molybdenum diselenide, 2D sheet, in-plane uniaxial ε = +2.4%, ⊥ shortest lattice translation / TPSS / lowest optical phonon at the zone centre (negative if imaginary) 162.5 cm⁻¹
Pb3GeSn2 in Imm2 / MACE-MPA-0 (machine-learned potential) / lowest optical phonon at the zone centre (negative if imaginary) 25.13 cm⁻¹
Ba2AsTaO6 in Fm-3m / MACE-MPA-0 (machine-learned potential) / lowest optical phonon at the zone centre (negative if imaginary) -192.4 cm⁻¹
CuCNO in R3m, No. 160 / PBEsol / lowest optical phonon at the zone centre (negative if imaginary) -99.01 cm⁻¹ / mean electronic relative permittivity 4.254 / long-wavelength refractive index (mean over directions) 2.062 / birefringence (extraordinary less ordinary index) 0.585
rock-salt NbC in Fm-3m, +2.4% biaxial strain in the (001) plane / PBEsol / lowest optical phonon at the zone centre (negative if imaginary) 463.5 cm⁻¹
β-quartz germania / PBE / lowest optical phonon at the zone centre (negative if imaginary) -108.9 cm⁻¹ / mean electronic relative permittivity 2.804 / long-wavelength refractive index (mean over directions) 1.675 / birefringence (extraordinary less ordinary index) 0.012 [experimental value: GeO2 (P42/mnm): electronic permittivity 4.1 (in the basal plane); GeO2 (hexagonal, P3121): size of the birefringence 0.04; GeO2 (phase not stated): refractive index 1.708 (at 589 nm, cation coordination 4, mean if anisotropic)]
Li$_4$Cu$_2$AgAl in R$\bar{3}$m, No. 166 / MACE-MPA-0 (machine-learned potential) / lowest optical phonon at the zone centre (negative if imaginary) 59.49 cm⁻¹
CuPt-ordered InGaSb$_2$, under biaxial strain of -2.25% in the (0001) plane / PBE / lowest optical phonon at the zone centre (negative if imaginary) 33.70 cm⁻¹
BaCa2PAs in P4mm / PBEsol / lowest optical phonon at the zone centre (negative if imaginary) 37.20 cm⁻¹
Si$_2$GeSn in P3m1, No. 156, pressure: 2 GPa / MACE-MPA-0 (machine-learned potential) / lowest optical phonon at the zone centre (negative if imaginary) 75.74 cm⁻¹
SnSSe in P6$_3$mc, No. 186, under biaxial strain of -0.8% in the (0001) plane / PBE+D3(BJ) / lowest optical phonon at the zone centre (negative if imaginary) 27.49 cm⁻¹
Ag$_2$LaPS$_4$ in C2/m, No. 12 / PET-OMAD-S (machine-learned potential) / lowest optical phonon at the zone centre (negative if imaginary) -257.3 cm⁻¹
PrMnCo in Ima2, No. 46 / MACE-MPA-0 (machine-learned potential) (remark: doubtful: it relaxed to a cell whose proportions differ from the given one's by over 8%) / lowest optical phonon at the zone centre (negative if imaginary) 71.18 cm⁻¹
Co$_9$Mn$_5$ in P3m1, No. 156 / PET-OMat-S (machine-learned potential) / lowest optical phonon at the zone centre (negative if imaginary) 38.89 cm⁻¹
CaMgNCl in I-4m2 / PET-MAD-S 1.6 (machine-learned potential) / lowest optical phonon at the zone centre (negative if imaginary) -213.2 cm⁻¹
Mo1 O8 Ti1 V2 in Cmmm / SevenNet-0 (machine-learned potential) / lowest optical phonon at the zone centre (negative if imaginary) -50.62 cm⁻¹
ThGa$_2$ in I4$_1$/amd, No. 141, under biaxial strain of +0.8% in the (001) plane / r2SCAN / lowest optical phonon at the zone centre (negative if imaginary) 53.91 cm⁻¹
TiRh$_2$Al in P4/mmm, No. 123 / MACE-MPA-0 (machine-learned potential) / lowest optical phonon at the zone centre (negative if imaginary) 103.2 cm⁻¹
Ru$_3$Al in Immm, No. 71 / PET-MAD-S 1.6 (machine-learned potential) / lowest optical phonon at the zone centre (negative if imaginary) 20.61 cm⁻¹
hexagonal close-packed zinc, (11$\bar{2}$0) plane strained biaxially by +2.25%, remaining dimensions unchanged / vdW-DF / lowest optical phonon at the zone centre (negative if imaginary) -30.24 cm⁻¹
Li$_5$SbO$_5$ in C2/m, No. 12 / PBEsol / lowest optical phonon at the zone centre (negative if imaginary) 174.3 cm⁻¹
YAl$_2$P in P6$_2$22, No. 180 / PET-OMat-S (machine-learned potential) / lowest optical phonon at the zone centre (negative if imaginary) -149.7 cm⁻¹
Cu$_2$ZnSiO$_4$ in P$\bar{3}$m1, No. 164 / MACE-MPA-0 (machine-learned potential) / lowest optical phonon at the zone centre (negative if imaginary) 61.11 cm⁻¹
Fe$_2$Co$_2$Au$_3$ in I4mm, No. 107 / PET-OMat-S (machine-learned potential) / lowest optical phonon at the zone centre (negative if imaginary) 45.84 cm⁻¹